Crystal; Space group; Case; expt.; Theory; V/N [A^3/atom]
SrAuGe2; Cmcm; -; -; MACE-MPA-0 (machine-learned potential); 23.8
cubic MnRh; Pm-3m; -; volume 14.10 Å³/atom (diffraction); r²SCAN; 13.8
cubic PtIn4; Im-3m; -; -; HSEsol; 24.3
hexagonal TiNiGe; P-62m; under an applied pressure of 5 GPa; -; GGA-PBEsol; 13.1
monoclinic CdSn5Te6; C2/m; -; -; MACE-MPA-0 (machine-learned potential); 32.1
tetragonal FeCoPd6; P4/mmm; -1.5% isotropic strain within the (001) plane; -; GGA-PBEsol; 13.7
rhombohedral SnSi7C3Ge5; R3m; -; -; r²SCAN; 17.7
monoclinic Zr2CoPtSi2; C2/m; -; -; r²SCAN; 15.5
orthorhombic Hf2Zr4RuSn2; Amm2; -; -; GGA-PBEsol; 21.0
rhombohedral CdGaSbSe; R3m; -; -; vdW-DF2; 32.7
triclinic P4SO7; P-1; -; -; SevenNet-0+D3(BJ) (machine-learned potential); 15.4
trigonal ZrHfSnSe6; P3m1; -; -; rev-vdW-DF2; 25.5
rhombohedral BaNiCu2; R3m; -; -; r²SCAN; 20.5
trigonal PbSb2O6; P-31m; under an applied pressure of 7.5 GPa; PbSb2O6 (P-31m) at ambient pressure: volume 14.54 Å³/atom (diffraction); GGA-PBEsol; 13.7
monoclinic MoW6; C2/m; under an applied pressure of 6 GPa; -; r²SCAN; 15.6
tetragonal BaSr4La4; I4/mmm; -; -; SevenNet-l3i5 (machine-learned potential); 45.8
tetragonal Au4Ge; P4/nbm; -; -; r²SCAN; 18.7
Ag4TeO4S; P213; at 5 GPa; -; r²SCAN; 15.3
InGaTeS; Cm; Cm order with 50% unlike pairs; -; HSE06+D3; 29.1
monoclinic ordered In0.8Al0.2Sb; Cm; -; -; PET-OMat-S (machine-learned potential); 35.2
triclinic Cu2ZnGeS4; P1; -; -; HSE; 18.9
trigonal HgSiSe; P3m1; under an applied pressure of 3 GPa; -; GGA-PBEsol; 20.4
tetragonal Pt3AgZn2; P4/mmm; -; -; GGA-PBEsol; 14.6
monoclinic Zn3Sn2Se2Te3; C2/m; -; -; GGA-PBEsol; 24.2